## tetragonal AlCu [P4/mmm, tetragonal], (110) slab, d_slab = 7.9 Å
DFT (PBEsol) results
surface energy σ: 1.27 J m-2

## hexagonal NbMoB₄ [P6/mmm, hexagonal], (112̄0) slab, d_slab = 4.6 Å
DFT (PBEsol) results
surface energy σ: 2.75 J m-2

## C49 hafnium disilicide [Cmcm, orthorhombic], (001) slab, d_slab = 7.3 Å
DFT (PBE) results
surface energy σ: 1.49 J m-2

## orthorhombic PdNi₂ [Immm, orthorhombic], (010) slab, d_slab = 5.3 Å
DFT (PBEsol) results
surface energy σ: 2.29 J m-2

## face-centered cubic platinum, (001) slab, d_slab = 4.0 Å
DFT (PBEsol) results
remark: doubtful: it includes the strain energy of another functional's geometry
surface energy σ: 2.28 J m-2
observed: Pt (Fm-3m): mean surface energy = 2.49 J/m² (by extrapolating the liquid's surface tension to 0 K)

## 4H-Ag [P63/mmc], (0001) surface, 7.0 Å film
DFT (PBEsol) results
surface energy σ: 1.04 J m-2
observed: Ag (Fm-3m): mean surface energy = 1.1 J/m²

## monoclinic CaZrCo₄Si₄ [C2/m, monoclinic], (010) slab, d_slab = 7.6 Å
MACE-MPA-0 (machine-learned potential) results
surface energy σ: 1.95 J m-2

## fcc iron [Fm3̄m, cubic], (001) slab, d_slab = 3.5 Å
DFT (PBE) results
remark: not the ground state
surface energy σ: 2.17 J m-2
observed: Fe (γ, Fm-3m): mean surface energy = 2.15 J/m² (high temperature, near melting point)

## hexagonal Ni₂AsSb [P6̄m2, hexagonal], (112̄0) slab, d_slab = 5.6 Å
DFT (r2SCAN) results
surface energy σ: 1.09 J m-2

## AlSb [F-43m], (110) surface, 13.1 Å film
RPBE results
remark: doubtful: it includes the strain energy of another functional's geometry
surface energy σ: 0.45 J m-2

## rhombohedral ScNbC₂ [R3̄m, rhombohedral], (112̄0) slab, d_slab = 6.4 Å
DFT (PBE) results
surface energy σ: 2.77 J m-2

## Co2Si-type dinickel germanide, (010) slab, d_slab = 5.8 Å
DFT (r2SCAN) results
remark: doubtful: it includes the strain energy of another functional's geometry
surface energy σ: 1.79 J m-2

## cubic titanium carbide, (001) slab, d_slab = 8.6 Å
DFT (PBEsol) results
surface energy σ: 1.91 J m-2
observed: TiC (Fm-3m): mean surface energy = 1.19 J/m² (face)

## trigonal CaV₂As₂ [P3̄m1, trigonal], (112̄0) slab, d_slab = 3.9 Å
DFT (PBEsol) results
remark: doubtful: it includes the strain energy of another functional's geometry
surface energy σ: 1.31 J m-2

## rhombohedral MgCdZn₃Se₅ [R3m, rhombohedral], (112̄0) slab, d_slab = 8.2 Å
PBE+D3 results
surface energy σ: 0.54 J m-2

## monoclinic InScO₃ [C2/m, monoclinic], (001) slab, d_slab = 19.9 Å
PET-OMat-S (machine-learned potential) results
surface energy σ: 0.71 J m-2

## PbSiC2 [P3m1], (11-20) surface, 3.4 Å film
PET-OMat-S+D3(BJ) (machine-learned potential) results
surface energy σ: 1.20 J m-2

## trigonal TaMoN₂ [P3m1, trigonal], (112̄0) slab, d_slab = 9.2 Å
PET-OMAD-S (machine-learned potential) results
surface energy σ: 1.30 J m-2

## tetragonal Zr₂N [P4₂/mnm, tetragonal], (100) slab, d_slab = 13.4 Å
DFT (PBE) results
remark: doubtful: it includes the strain energy of another functional's geometry
surface energy σ: 2.31 J m-2

## WC-type zirconium monosulfide [P6̄m2, hexagonal], (112̄0) slab, d_slab = 6.9 Å
DFT (PBEsol) results
remark: doubtful: it includes the strain energy of another functional's geometry
surface energy σ: 1.89 J m-2

## BSbO4 [I-4], (100) surface, 12.0 Å film
MACE-MPA-0 (machine-learned potential) results
surface energy σ: 1.05 J m-2

## Nb2AlC MAX phase [P63/mmc], (10-10) surface, 8.0 Å film
DFT (r2SCAN) results
surface energy σ: 2.93 J m-2

## monoclinic AgPS₃ [C2/m, monoclinic], (010) slab, d_slab = 13.5 Å
RPBE results
remark: doubtful: it includes the strain energy of another functional's geometry
surface energy σ: 0.07 J m-2

## TaNbC2 [R-3m], (010) surface, 9.4 Å film
PET-OMat-S (machine-learned potential) results
surface energy σ: 2.82 J m-2

## Rb2PdC2 [P-3m1], (11-20) surface, 10.7 Å film
PET-OMat-S+D3(BJ) (machine-learned potential) results
surface energy σ: 0.40 J m-2

## NaCl-type barium sulfide, (001) slab, d_slab = 9.6 Å
PET-MAD-S 1.6 (machine-learned potential) results
surface energy σ: 0.39 J m-2

## tetragonal MgFe₂O₃ [I4/mmm, tetragonal], (001) slab, d_slab = 19.3 Å
DFT (PBEsol) results
surface energy σ: 1.03 J m-2

## TaNi3 [Pmmn], (100) surface, 8.5 Å film
SevenNet-0 (machine-learned potential) results
surface energy σ: 1.78 J m-2

## B2 GdCd, (110) slab, d_slab = 5.3 Å
DFT (r2SCAN) results
remark: doubtful: it includes the strain energy of another functional's geometry
surface energy σ: 0.95 J m-2

## monoclinic lutetium niobate (LuNbO₄) [P2/c, monoclinic], (001) slab, d_slab = 7.8 Å
DFT (PBE) results
surface energy σ: 0.86 J m-2

## orthorhombic TiTaAl₄ [Amm2, orthorhombic], (010) slab, d_slab = 7.7 Å
DFT (LDA) results
surface energy σ: 2.02 J m-2

## LuNaSSe [I41md], (110) surface, 11.9 Å film
MACE-MPA-0 (machine-learned potential) results
surface energy σ: 0.64 J m-2